Computed values

Na3LiS6 [Cm, monoclinic]; PBE (remark: doubtful: it includes the strain energy of another functional's geometry); formation energy -0.65 eV per atom
WMoSe4 [C2/m, monoclinic]; r²SCAN+rVV10; computed smallest direct gap 1.331 eV [experiment: WMoSe4 (alloy, P63/mmc): smallest direct gap 1.6 eV (80 K, reflectance)]
Ag2InGaSe4 [C2, monoclinic], +2.4% biaxial strain in the (110) plane; HSE06@PBE; computed widest gap near the Fermi level 0.784 eV; computed gap between filled and empty levels 0.784 eV [experiment: unstrained AgGa0.5In0.5Se2 (alloy, I-42d): band gap 1.4 eV (optical transmission edge)]
wolframite-type ScTaO4 [P2/c], (001) surface, 7.7 Å film; PBEsol (remark: doubtful: it includes the strain energy of another functional's geometry); surface energy 1.50 J/m²
6H-silicon carbide [P63mc, hexagonal], Sb substitutional on Si (Sb_Si) (site 2 of 3), on 1 of 24 sublattice sites; HSE06 (remark: doubtful); net spin moment of the cell 0.500 μB; largest spin moment on one atom 0.023 μB
Cs4Pb4BrCl11 [Pm, monoclinic]; PBEsol; mean electron effective mass 0.76 electron masses
LiCoAs [P4/nmm, tetragonal], (001) surface plane, film thickness 12.1 Å; PBEsol; density of states within about 0.2 eV of the Fermi level 0.756 states/eV per atom
PdNiSi4 [R-3m, rhombohedral], neutral antisite Ni on the Si sublattice (Ni_Si) (10-fold site), 24-atom supercell, referenced to the pure elements; PBEsol; formation energy -0.57 eV
InNbO4 [P2/c], (001) surface, 7.7 Å film; HSE03; computed smallest direct gap 3.875 eV
In2NP, (100) film, ~8 Å thick, indexed on the ordered crystal's axes, outermost P replaced by Sb; HSEsol; electron affinity 3.95 eV
zinc tungstate [P2/c, monoclinic]; HSEsol; computed widest gap near the Fermi level 4.178 eV; computed gap between filled and empty levels 4.178 eV
CdZnSe2 [R3m], (11-20) surface, 6.2 Å film; PBEsol; electron affinity 4.01 eV
ScAlN2, (110) film, ~8 Å slab cut parallel to {100} of the cubic parent structure, with Ga occupying the outermost Sc sites; RPBE; ionization potential 4.72 eV
Tl3As5O9 [P31m, trigonal], sheet, 1L; rev-vdW-DF2 (remark: doubtful); ionization potential 7.64 eV
CdTeMoO6 [P-421m, tetragonal], sheet, 2-layer slab; PBE0@PBE; ionization potential 9.33 eV
Re2RuPtSi2 [Pmn21], (100) surface, 5.9 Å film; PBE; density of states within about 0.2 eV of the Fermi level 0.638 states/eV per atom
Ba2ZrSnO6 [P4/mmm, tetragonal]; PBE; volume 14.9 Å³ per atom
Si3Ge2C [Pm]; PBE; mean distance from Ge to its 4 nearest neighbours 2.346 Å; mean distance from C to its 4 nearest neighbours 2.062 Å
α-cristobalite silica, (001) surface plane, film thickness 7.1 Å; PBE0@PBE; computed smallest direct gap 6.367 eV [experiment: bulk SiO2 (P42/mnm): optical gap 8.75 eV (single crystal, 290 K, optical absorption threshold)]
HZO [P-4m2, tetragonal], neutral antisite Hf on the Zr sublattice (Hf_Zr), 24-atom supercell, referenced to the pure elements; PET-OMat-S (machine-learned potential); formation energy -0.27 eV
Fe2SeTe [P-6m2, hexagonal], (11-20) surface plane, film thickness 6.0 Å; PBE; net magnetic moment 1.13 μB per atom
BeZnO2 [I-42d], Au substituting for Zn, 1 in 10; PET-OMat-S (machine-learned potential); substitution energy 4.48 eV
Li2PNO2 [Cmc21, orthorhombic], Si substitutional on P (Si_P), on 1 of 6 sublattice sites; r2SCAN; substitution energy 1.22 eV
Zr2Ag, (001) film, ≈12 Å thick, Zr → Ti substitution at the outermost Zr sites; PBEsol (remark: doubtful); density of states within about 0.2 eV of the Fermi level 0.824 states/eV per atom; spin polarisation near the Fermi level 27.47 %
InNbSe2Te2 [P2/m, monoclinic]; r2SCAN (remark: doubtful: it includes the strain energy of another functional's geometry); formation energy -0.49 eV per atom
dysprosium niobate [P2/c, monoclinic]; PBEsol; net magnetic moment 0.83 μB per atom
YAlGe [Cmcm, orthorhombic], (010) surface plane, film thickness 20.6 Å; PBEsol; surface energy 1.42 J/m²
RuPdZnPb [P4mm, tetragonal], (110) surface plane, film thickness 11.4 Å; rev-vdW-DF2; work function 4.57 eV
w-boron nitride [P63mc, hexagonal], Si substitutional on B (Si_B), on 1 of 18 sublattice sites; PBE+D3 (remark: doubtful); net spin moment of the cell 0.185 μB; largest spin moment on one atom 0.014 μB
HfTiC2 [R-3m]; LDA; lattice constant a 3.139 Å; lattice constant c 15.30 Å; density 9.557 g/cm³; mean distance to the nearest neighbour 2.197 Å; shortest distance between two atoms 2.178 Å
Sr2LaRuO6 [R-3, rhombohedral], Ca substitutional on La (Ca_La), on 1 of 4 sublattice sites; PBEsol (remark: not the ground state; doubtful); net spin moment of the cell 11 μB
MoSi2C3 [P3m1, trigonal], neutral vacancy on the Si sublattice (V_Si) (site 2 of 2), 24-atom supercell, referenced to the pure elements; PET-OMat-S (machine-learned potential); formation energy 4.92 eV